Ru₄YLa [F-43m, no. 216] by WC → calculated band gap 0.00 eV
CdZnSSe [Pmm2, no. 25] by RS-DDH → calculated band gap 1.97 eV; vs measured: Cd0.5Zn0.5S0.5Se0.5 (wurtzite, P63mc): band gap = 2.45 eV (film, 300 K, optical transmission)
NbRbS₃ [Cmc2₁, no. 36] by r2SCAN-L → calculated band gap 0.24 eV
Al₅BN₆ [P31m, no. 157], +3% [0001] uniaxial strain by DD-RSH-CAM → calculated band gap 6.57 eV
ZnHgSe₂ [Cm, no. 8], under 2 GPa pressure by HSE06 → calculated band gap 1.01 eV
SrCsCO₃F [P-6m2, no. 187], (11-20)-plane biaxial strain: -0.75% by HSE06 → calculated band gap 6.10 eV
B1 aluminum nitride, under biaxial strain of -3.6% in the (001) plane, other dimensions fixed by mBEEF → calculated band gap 5.72 eV; vs measured: unstrained AlN (phase not stated): band gap = 6.2 eV (298 K, second group's measurement, ±0.1 eV, optical absorption)
AlZn₂Ba₂ [C2/m, no. 12] by r²SCAN → calculated band gap 0.00 eV
InGaSSe2 [Cc], -1.5% biaxial strain in the (010) plane, other dimensions held by HISS → calculated band gap 2.55 eV
MnAlSi [P4/nmm] by r²SCAN → calculated band gap 0.00 eV
zinc-blende ZnS, +6.75% [110]/[001] shear strain by HISS → calculated band gap 3.67 eV; vs measured: unstrained ZnS (sphalerite, F-43m): band gap = 3.54 eV (298 K)
SiTe (silicon monotelluride) [Cmc2₁, no. 36] by LDA → calculated band gap 0.28 eV; vs measured: SiTe (amorphous): optical gap = 1.24 eV (mobility edge to mobility edge transition, pump-probe reflectivity)
Zr2TiCo6Ge3 [Immm] by PBEsol+DMFT → calculated band gap 0.00 eV
layered perovskite Ta₂SrK₂O₇, under 3 GPa pressure by HSE06 → calculated band gap 3.55 eV; vs measured: Ta2SrK2O7 (I4/mmm) at ambient pressure: band gap = 3.8 eV (powder, diffuse reflectance)
Ga₂TeSe [P-6m2, no. 187] by GW (G₀W₀@r2SCAN) → calculated band gap 1.33 eV; vs measured: GaTe0.5Se0.5 (alloy, monoclinic, C2/m): band gap = 1.8 eV (nanostructure, photoluminescence)
NbTaSi₃As [Cm, no. 8], lattice parameters set to TaNbAsP₃ values by r2SCAN+SOC → calculated band gap 0.00 eV
CmPd₂ [Fd-3m, no. 227] by HSE06 (remark: not the ground state) → calculated band gap 0.00 eV
HgZrSe₂ [R3m, no. 160] by r2SCANh → calculated band gap 0.95 eV
CdSiN₂ [I-42d, no. 122], (001)-plane biaxial strain: +1.2% by DD-RSH-CAM → calculated band gap 3.46 eV
TaFeCSe₂ [P3m1, no. 156] by rev-vdW-DF2 → calculated band gap 0.00 eV
famatinite-type Ga₃InN₄ by HSE12 → calculated band gap 2.53 eV; vs measured: Ga3InN4 (alloy, P63mc): band gap = 2.55 eV (film, 105 nm, 295 K, optical transmission)
MoTa₂V₃C₆ [P4mm, no. 99] by r²SCAN → calculated band gap 0.00 eV
In₂CdSiO₆ [R3, no. 146], under biaxial strain of +2.25% in the (0001) plane, other dimensions fixed by HSE06 → calculated band gap 2.68 eV
PtTiTe₄ [P-3m1, no. 164] by OFR2 → calculated band gap 0.00 eV